## Gd-Pt-Sn compound GdPtSn in #62
r²SCAN results
NN Pt–Sn separation: 2.69 Å
NN Gd–Pt separation: 3.04 Å

## Th₂H₂Se₃ in #71
HSE06 results
computed smallest valence-to-conduction band separation at the same k-point: 1.87 eV
computed electronic band gap Eg with SOC included: 1.48 eV
computed SOC-corrected minimum direct gap: 1.84 eV

## yttrium copper nitride (Y₃CuN) in #63
r²SCAN results
average atomic basin volume of yttrium from Bader analysis: 18.3 Å³
average atomic basin volume of copper from Bader analysis: 32.4 Å³
average atomic basin volume of nitrogen from Bader analysis: 16.8 Å³

## CuHgInTe3 in Cm
r2SCAN+rVV10 results
stiffness coefficient c11: 81.9 GPa
stiffness coefficient c12: 29.2 GPa
stiffness coefficient c13: 35.5 GPa
stiffness coefficient c22: 77.3 GPa
stiffness coefficient c23: 37.6 GPa
stiffness coefficient c33: 71.7 GPa

## hafnium titanium tin oxide (HfTiSnO₆) in #102
r²SCAN results
electron occupation of the 5p subshell per tin atom: 0.8
barycentre of the filled part of the Sn 5p band referenced to the valence band edge Ev: -4.30 eV
electron occupation of the 2p subshell per oxygen atom: 5.0
barycentre of the filled part of the O 2p band referenced to the valence band edge Ev: -2.55 eV

## AgAlSnS4 in I-4
r²SCAN results
effective mass of electrons: 0.31 mₑ

## MnSO₄ in #31
r2SCAN+U results
modulus of the sulfur nuclear quadrupole coupling e²Qq/h: 3.38 MHz
highest-frequency S NQR line: 1.69 MHz

## K₂SiO₃ in #14
r²SCAN results
computed smallest valence-to-conduction band separation at the same k-point: 4.53 eV

## C₃H₉AsN₆O₄ in #2
HSE06 results
computed smallest valence-to-conduction band separation at the same k-point: 5.82 eV
computed electronic band gap Eg with SOC included: 5.65 eV

## strontium iridium oxide (Sr₂IrO₄) in #139
HSE06 results
maximum absolute site-projected moment within Ir spheres: 0.48 Bohr magnetons
maximum absolute site-projected moment within O spheres: 0.16 Bohr magnetons
lab value: Sr2IrO4 (single-layer Ruddlesden-Popper, tetragonal, I41/acd): ordered moment = 0.29 μB (for Ir, neutron powder diffraction)

## CrP₂O₇ in #4
r2SCAN+U results
stiffness coefficient c11: 183 GPa
stiffness coefficient c12: 34.2 GPa
stiffness coefficient c13: 46.9 GPa
stiffness coefficient c22: 112 GPa
stiffness coefficient c23: 67.7 GPa
stiffness coefficient c33: 114 GPa

## Mg-Zr-Pd compound Mg₅ZrPd₄ in #123
r²SCAN results
E_form: -0.55 eV atom⁻¹

## Ti₃NiPt₂Ga₂Al in #38
r²SCAN results
3d-projected local density of states at the Fermi level per eV per titanium atom: 0.36
3d-projected local density of states at the Fermi level per eV per nickel atom: 0.17
5d-projected local density of states at the Fermi level per eV per platinum atom: 0.20
4s-projected local density of states at the Fermi level per eV per gallium atom: 0.019
4p-projected local density of states at the Fermi level per eV per gallium atom: 0.055
3p-projected local density of states at the Fermi level per eV per aluminum atom: 0.053

## CdZnSeS in #156
r2SCAN + SOC results
SO split-off energy: 0.22 eV
energy separation of the spin-split valence bands: 0.00 meV
SOC-induced conduction-band spin splitting: 0.00 meV

## PdAgAu in C2/m
r²SCAN results
volume per atom: 16.5 A^3/atom

## In(NH₃)F₃ in #39
r²SCAN results
non-SOC r2SCAN band gap: 5.12 eV

## C30H28Co2N6O10 in P-1
r2SCAN+rVV10 shifted to the HSE06 gap results
E_onset (direct absorption, α = 1/μm): 3.68 eV
computed energy difference ΔE (absorption onset minus band gap): 0.02 eV
E_onset (direct absorption, α = 10/μm): 5.45 eV
absorption coefficient at 589 nm from direct transitions: 0.00 per μm
ideal solar conversion efficiency of a 0.5 micron thick PV cell without phonon-assisted absorption: 0.2 %

## Ba-Rh-In-Sn compound Ba₂Rh₄InSn₃ in #115
r²SCAN results
barium electric field gradient (Vzz): -2.01 ×10²¹ V/m²
barium electric field gradient (EFG) asymmetry parameter: 0.13
modulus of the barium nuclear quadrupole coupling e²Qq/h: 11.5 MHz
highest-frequency Ba NQR line: 5.74 MHz
indium electric field gradient (Vzz): 1.95 ×10²¹ V/m²
indium electric field gradient (EFG) asymmetry parameter: 0.00

## Sr-Y-Rh compound SrY₂Rh₉ in #166
r²SCAN results
mean atoms-in-molecules (AIM) charge on Sr: 1.35 e
mean atoms-in-molecules (AIM) charge on Y: 1.72 e
mean atoms-in-molecules (AIM) charge on Rh: -0.53 e

## As₂S₅ in #15
r2SCAN+rVV10 results
stiffness coefficient c44: 2.6 GPa
stiffness coefficient c55: 13.6 GPa
stiffness coefficient c66: 4.3 GPa
stiffness coefficient c15: -5.9 GPa
stiffness coefficient c25: -1.2 GPa
stiffness coefficient c35: -13.6 GPa

## Sr-Ir-Zn compound SrIr₃Zn₂ in #191
r²SCAN results
saturation magnetization: 0.096 T
DOS spin polarization at EF: -59 %

## Ba₂AgO₂F in #166
r²SCAN results
effective mass of electrons in the (001) plane: 1.3 mₑ
c-axis electron effective mass: 0.97 mₑ

## Zr₆As₂N in #12
r²SCAN results
reflectance at 450 nm: 51 %
reflectance at 550 nm: 52 %
reflectance at 633 nm: 53 %
reflectance at 650 nm: 53 %

## Sc-Zr compound Sc₃Zr₂ in #15
r²SCAN results
real part of the dielectric function at 633 nm: 1.6
Im(ε) at 633 nm: 26

## Zn-Ga-Al compound ZnGa₅Al₂ in #2
r²SCAN results
E_form: 0.12 eV atom⁻¹

## Li2MnNpCl8 in P2/m, 237Np Mössbauer spectrum
r²SCAN results
δ(Np) relative to NpAl₂: -5 mm/s

## Tl₂Cu(SeO₄)₂·6H₂O in #14
r²SCAN results
G: 8.9 GPa
E: 23.9 GPa
Poisson's coefficient ν: 0.34
theoretical density: 4.04 g/cm3
bulk modulus −V(∂P/∂V): 25.2 GPa
universal anisotropy factor AU: 0.85
lab value: density = 3.94 g/cm³ (monoclinic, single crystal)

## radium ytterbium silver sulfide (Ra₂YbAg₅S₆) in #12
r²SCAN results
average atomic basin volume of silver from Bader analysis: 19.9 Å³
average atomic basin volume of radium from Bader analysis: 29.6 Å³
average atomic basin volume of ytterbium from Bader analysis: 15.3 Å³
average atomic basin volume of sulfur from Bader analysis: 26.6 Å³

## strontium copper zirconium sulfide (Sr₂CuZrS₅) in #36
r²SCAN results
modulus of the zirconium nuclear quadrupole coupling e²Qq/h: 20.6 MHz
highest-frequency Zr NQR line: 5.95 MHz

## C₂₂H₁₈O₆ in #5
r2SCAN+rVV10 results
bandgap pressure coefficient αP: -46.2 meV/GPa
computed band gap volume deformation potential: 0.69 eV
computed hydrostatic deformation potential of the lowest direct gap (dE/d ln V): 0.67 eV
bulk modulus −V(∂P/∂V): 14.9 GPa

## lanthanum copper titanium selenide (La₂CuTiSe₅) in #36
r²SCAN results
effective hole mass parallel to a: 1.8 mₑ
hole effective mass along c: 5.1 mₑ
m*h,b: 20 mₑ

## sodium cerium fluoride (Na₂CeF₆) in #150
r²SCAN results
E_form: -3.60 eV atom⁻¹